Ni2PtPd [Pmmm, #47] / rSCAN / average DOS within approximately ±0.2 eV of the Fermi level: 1.137 states/eV per atom / average Fermi velocity: 3.066 10⁵ m/s / degree of spin polarisation around E_F: -69.08 % / maximum local spin moment: 0.879 μB
NbSi5C6 [P3m1, #156], +0.8% biaxial strain in the (0001) plane / GFN1-xTB (tight binding) / average volume per atom: 12 Å3/atom
HfN [P6_3/mmc, #194] / GGA-PBE / average volume per atom: 12 Å3/atom [experiment: HfN (Fm-3m): volume = 11.53 Å³/atom (diffraction)]
Nb3Ta3PtAl [R3, #146], on the lattice of Nb3Mo3PtAl / PW91 / average DOS within approximately ±0.2 eV of the Fermi level: 1.294 states/eV per atom
PdNi3 [Fm-3m, #225], at 12 GPa / SCAN / average DOS within approximately ±0.2 eV of the Fermi level: 0.908 states/eV per atom / average Fermi velocity: 3.942 10⁵ m/s / degree of spin polarisation around E_F: -66.36 % / maximum local spin moment: 0.747 μB
FeRu [Pm-3m, #221], -1% biaxial strain in the (001) plane / CHGNet 0.3.0 (machine-learned potential) / average volume per atom: 13 Å3/atom
auricupride (Cu3Au) / LDA / average DOS within approximately ±0.2 eV of the Fermi level: 0.272 states/eV per atom / average Fermi velocity: 9.025 10⁵ m/s
cubic LaAlO3 [Pm-3m], -1% biaxial strain in the (001) plane / PET-OMat-S (machine-learned potential) / average volume per atom: 11 Å3/atom [experiment: unstrained LaAlO3 (Pm-3m): volume = 11.11 Å³/atom (diffraction)]
ordered In0.5Ga0.5S0.5Se0.5, 2D slab, -1.5% biaxial strain in its plane / HSE06@PBE (remark: doubtful) / ionization potential: 6.0 eV
GeSiO4 [C2], +1.2% uniaxial strain along [100] / optB88-vdW / conduction-band effective mass: 1.47 m0
Cd4SSe2Te [Pm], +0.75% uniaxial strain along [010] / GGA-PBE / longest Te–neighbour distance in the first coordination sphere: 2.847 Å / mean transverse strain ε_trans: -0.258 %
Li4Au2CdSn [R3m, #160] / MACE-MPA-0 (machine-learned potential) / lowest zone-center optical phonon frequency (negative if imaginary): 39.19 cm⁻¹
ordered Ti0.5Zr0.5C [P6_3mc, #186] / PET-MAD-S 1.6 (machine-learned potential) / lowest zone-center optical phonon frequency (negative if imaginary): 115.8 cm⁻¹
IrCo3Si4 [R3], -2% biaxial strain in the (0001) plane / MACE-MPA-0 (machine-learned potential) / elastic strain energy: 12.70 meV/atom / average of the two in-plane principal stresses (tension taken as positive): -9.162 GPa
SnHfSi2O8 [Imm2], at 5 GPa / GGA-PBEsol / hole effective mass (harmonic mean over directions): 1.532 m0
SrPd2AsP [I4mm, #107] / PET-MAD-S 1.6 (machine-learned potential) / incompressibility: 84 GPa
Y3InN4 [R-3m, #166], +1.2% biaxial strain in the (0001) plane / GGA-PBE / (0001) out-of-plane strain: -0.628 %
cubic perovskite BaTiO3, -4.5% biaxial strain in the (110) plane, other dimensions held / GLLB-SC / hole effective mass (harmonic mean over directions): 0.622 m0
TiSi2O6 [C222, #21], P2 order with 67% unlike pairs / HSE06 / calculated band gap: 5.8 eV
CsCl-type RuSi [Pm-3m, #221] / PET-MAD-S 1.6 (machine-learned potential) / average volume per atom: 12 Å3/atom
ordered Ga0.8Al0.2P0.2As0.8 [Cm, #8] / GGA-PBEsol / conduction-band effective mass: 0.06 m0
ScNbSe4 [P-6m2], -1.2% biaxial strain in the (0001) plane / optB86b-vdW / average DOS within approximately ±0.2 eV of the Fermi level: 0.987 states/eV per atom
Mn3PdN antiperovskite, spins ferromagnetic / GGA-PBE / magnetization M: 1.9 Bohr magnetons per atom
Ti2Si3C3Sn2 [R3m, #160] / LDA / average volume per atom: 15 Å3/atom